First-principles data

As2 B1 Sb1 (space group P-3m1)
functional: DFT (LDA)
computed band gap: 0.00 eV

Hf1 Pt1 S4 (space group P2/m)
functional: PET-MAD-S 1.6+D3(BJ) (machine-learned potential)
volume: 20.5 Å³ per atom

cubic SrRuO3 (space group Pm-3m)
functional: DFT (r2SCAN)
remark: not the ground state; doubtful
net moment: 0.46 μB per atom
experimental value: SrRuO3 (orthorhombic perovskite, Pnma): saturation moment per atom 0.28 μB

As1 Ga3 P2 (space group P3m1)
functional: SevenNet-l3i5 (machine-learned potential)
shear modulus (Hill average): 35.98 GPa
Young's modulus (Hill average): 91.50 GPa
elastic constant C11: 123.2 GPa
elastic constant C12: 45.26 GPa
elastic constant C13: 34.28 GPa
elastic constant C33: 127.1 GPa

Cl1 N1 Zn2 (space group P3m1), (0001) in-plane biaxial strain of +2%
functional: PET-MAD-S 1.6+D3(BJ) (machine-learned potential)
remark: without LO-TO splitting
top optical phonon: 647 cm⁻¹

Cd1 Cs2 O6 S1 Se1 (space group R-3m), ordering with R-3m symmetry, 100% of pairs unlike
functional: DFT (LDA)
remark: doubtful: it includes the strain energy of another functional's geometry
energy relative to the R3m order: 2.109 meV/atom

ordered Sb2S1.5Te1.5 (space group C2/m)
functional: PBE+D3(BJ)
lowest optical phonon at the zone centre (negative if imaginary): -32.28 cm⁻¹

ordered SnS0.5Se0.5, nanosheet, +3.2% in-plane uniaxial strain perpendicular to the shortest lattice vector, other dimensions fixed
functional: LAK
ionization potential: 4.58 eV

KLaHf2S6 (space group P4/mmm)
functional: DFT (PBEsol)
hole mass (harmonic mean over directions): 0.685 m_e

Hg1 Mn2 Te3 (space group Imm2)
functional: DFT (PBE)
remark: not the ground state; doubtful
density of states within about 0.2 eV of the Fermi level: 0.172 states/eV per atom
spin polarisation near the Fermi level: -20.25 %

Mg1 O3 Zn2 (space group P-3m1)
functional: GW (G₀W₀@PBE)
computed band gap: 3.41 eV
experimental value: Mg1 O3 Zn2 (alloy, P63mc): band gap 3.99 eV (film, optical transmission)

Ba2 O6 Sn1 Ti1 (space group P4/mmm), (001) in-plane biaxial strain of -3%
functional: DFT (LDA)
remark: doubtful
hole mass (harmonic mean over directions): 1.373 m_e

ordered Hf0.5Ti0.5F4 (space group P2)
functional: PBE+D3(BJ)
mean distance from the F site to its first shell of neighbours: 1.994 Å

Hf1 S2 Se2 Sn1, nanosheet, constrained to the TiSnS2Se2 lattice
functional: DFT (LDA)
density of states within about 0.2 eV of the Fermi level: 0.177 states/eV per atom

CdHgTe2 (space group P3m1), +1% uniaxial strain along [11-20]
functional: DFT (PBEsol)
remark: without LO-TO splitting
top optical phonon: 142 cm⁻¹

ordered AlP0.5Sb0.5 (space group P3m1), -1% [11-20] uniaxial strain
functional: GW (G₀W₀@PBE)
computed band gap: 0.99 eV

ordered Mg0.5Zn0.5O (space group Pmc2_1), -2% [100] uniaxial strain
functional: DFT (PBEsol)
volume: 11.8 Å³ per atom

Al2 Cu1 (space group P-3m1), (0001) in-plane biaxial strain of +2%
functional: DFT (PBEsol)
remark: without LO-TO splitting
top optical phonon: 339 cm⁻¹

Ge2 Si1 (space group Fm-3m)
functional: DFT (PBE)
density of states within about 0.2 eV of the Fermi level: 0.525 states/eV per atom
mean Fermi velocity: 11.11 10⁵ m/s
elastic constant C11: 58.95 GPa
elastic constant C12: 56.76 GPa
elastic constant C44: -3.80 GPa

ZrVSi4 (space group P2/c)
functional: DFT (PBEsol)
density of states within about 0.4 eV of the Fermi level: 0.373 states/eV per atom

Ag3Bi2SbS6 (space group P-3m1), at 3 GPa
functional: RPBE+D3
volume: 21.2 Å³ per atom

Nb1 O4 Ti1 (space group Cmmm)
functional: MACE-MPA-0 (machine-learned potential)
energy of formation: -2.89 eV per atom

Co4 Cu1 Ni3 (space group Pmmm)
functional: PET-OMat-S (machine-learned potential)
volume: 11.0 Å³ per atom

Co1 Cu1 Sn2 Ti2 (space group P3m1)
functional: PET-OMat-S (machine-learned potential)
volume: 17.1 Å³ per atom